Computed values

Ag2HgSiSe3Te (Cm) | HSE06 | volume: 27.4 Å³ per atom
orthorhombic Cs2AgCuBrCl5 (Fmm2, #42) | r²SCAN | volume: 28.2 Å³ per atom
rhombohedral Zr2PS2 (R-3m, #166) | BEEF-vdW | volume: 22.1 Å³ per atom
CsRbH2Cl4 (I422) | SCAN+rVV10 | volume: 27.2 Å³ per atom
orthorhombic CdZn3STe3 (Amm2, #38) | LDA | volume: 26.7 Å³ per atom
monoclinic Sc2Zr3C4 (C2/m, #12) | r²SCAN | volume: 14.6 Å³ per atom
monoclinic Ge2Bi2Se5 (Cm, #8) | r²SCAN | volume: 28.2 Å³ per atom
Ge3Si (Pmm2) | LDA | volume: 21.2 Å³ per atom
Pt3Cu4Pb (P-1) | r²SCAN | volume: 14.6 Å³ per atom
rhombohedral HfZr7V6Fe6W4 (R3m, #160) | MACE-MPA-0 (machine-learned potential) | volume: 16.4 Å³ per atom
Nb2WMoC4 (P3m1) | PBEsol | volume: 10.7 Å³ per atom
cubic Mo12SnPb3 (Fm-3, #202) | PET-OMat-S (machine-learned potential) | volume: 17.1 Å³ per atom
rhombohedral BaPt3 (R-3m, #166) | r²SCAN | volume: 24.6 Å³ per atom
double perovskite Cs2AgAuCl6 (I4/mmm, #139) | r²SCAN+D3(BJ)+SOC | volume: 28.9 Å³ per atom; vs experiment: volume = 29.98 Å³/atom (diffraction)
monoclinic Al2Nb2C3 (C2/m, #12) | HSE06 | volume: 11.6 Å³ per atom
orthorhombic LuFeO3 | PBEsol (remark: doubtful) | volume: 10.2 Å³ per atom; vs experiment: volume = 10.94 Å³/atom (diffraction)